DFT results

[DD-RSH-CAM, as a correction to r2SCAN] monoclinic B3 Ba2 N3 O3 Sr1 (space group Cc), (010) surface (remark: a learned potential puts a cut that couldn't be used 0.10 J/m² lower): electron affinity by DD-RSH-CAM = -1.83 eV, ionisation energy by DD-RSH-CAM at the most stable face = 3.41 eV
[DFT (r2SCAN)] monoclinic N1 V1 Zr4 (space group C2/c), Cu in dilute solid solution: heat of solution of Cu = 1.26 eV, heat of solution of Cu at saturation = 1.85 eV, change of volume by one atom of Cu = -9.8 Å³, excess of the heat at saturation over that from the element = 0.60 eV
[DFT (r2SCAN)] cubic N2 O6 Zn1 (space group Pa-3), (100) surface: surface energy = 0.29 J/m²
[DFT (r2SCAN)] cubic C4 Pb1 Si3 (space group P-43m), (110) surface: surface energy = 1.94 J/m²
[hybrid DFT (HSE06)] Mo4Cr4Re4Si23 (space group C2): calculated least direct gap = 1.05 eV, calculated band gap with spin-orbit coupling = 0.83 eV
[r2SCAN+rVV10, against HSE06's band edges] rhombohedral Mg2 P2 Se6 (space group R-3), Si_{P} (remark: relaxed again to a c axis 11% shorter than its try's): defect's donor level, below the conduction-band bottom = 2.93 eV, dopant acceptor level above the valence-band top = 0.18 eV, defect's deepest level, from the nearer band edge = 0.18 eV
[hybrid DFT (HSE06)] NaAgCl2 (space group R-3m): calculated least direct gap = 4.24 eV, calculated band gap with spin-orbit coupling = 4.08 eV
[hybrid DFT (HSE06)] tetragonal Cu1 Ga1 Se4 Si1 (space group I-4): volume = 23.6 Å³ per atom
[DFT (r2SCAN)] MgAl6SiAs8 (space group P-421m): volume = 22.9 Å³ per atom
[DFT (r2SCAN)] monoclinic La1 Mg1 O6 Sr1 Ta1 (space group Pc): energy of formation = -3.40 eV per atom
[DFT (r2SCAN)] rhombohedral Be1 Ru7 Ti6 (space group R-3), (3-1-21) surface: surface energy = 2.92 J/m²
[DFT (r2SCAN)] tetragonal Ba4 C2 Hf2 O7 (space group P4/nmm): bulk modulus = 84 GPa
[DFT (r2SCAN)] tetragonal O4 Ta1 Y1 (space group I4_1/amd): shear modulus = 45 GPa, Young's modulus = 122 GPa [observed: O4 Ta1 Y1 (P2/c): Young's modulus = 182 GPa (film, nanoindentation)]
[hybrid DFT (HSE06)] HgBe4Te5 (space group I-4): calculated band gap = 2.55 eV
[DFT (r2SCAN)] orthorhombic In10 Nb3 Zr1 (space group Amm2): volume = 22.1 Å³ per atom
[DFT (r2SCAN)] Ti8Pt8Ge4Si3Sb (space group I-4m2): mean surface energy of the equilibrium shape = 1.59 J/m², flatness of the equilibrium shape = 1, elongation of the equilibrium shape = 1, sphericity of the equilibrium shape = 0.90, formation energy of a 5 nm particle = -0.732 eV per atom
[DFT (PBEsol)] trigonal In6 N13 Zr9 (space group P-3m1): net moment = 0.00 μB per atom
[DFT (r2SCAN)] tetragonal Na1 O4 Ru1 (space group I4_1/a): net moment = 0.00 μB per atom
[DFT (r2SCAN)] VAl12 (space group P63/m), (0001) surface: adsorption energy of whole N2 in r2SCAN = -0.64 eV
[r2SCAN+rVV10] monoclinic Cs2 Mg1 S3 (space group C2/m): elongation of the equilibrium shape = 1.52, flatness of the equilibrium shape = 1.18, share of the equilibrium shape on its main form of face = 23 %, mean surface energy of the equilibrium shape = 0.31 J/m², formation energy of a 5 nm particle = -1.228 eV per atom, sphericity of the equilibrium shape = 0.90
[DFT (r2SCAN)] tetragonal B4 Co4 Lu1 (space group P4_2/nmc): net moment = 0.00 μB per atom
[r2SCAN+rVV10] monoclinic O18 Si5 Sr6 Ti1 (space group C2): net moment = 0.00 μB per atom
[r2SCAN+U] monoclinic Hg1 Ni15 O32 Si7 Ti1 (space group Cm): bulk modulus = 204 GPa
[DFT (r2SCAN)] Ba5Al12SnO24 (space group P3): shear modulus = 40 GPa, Young's modulus = 103 GPa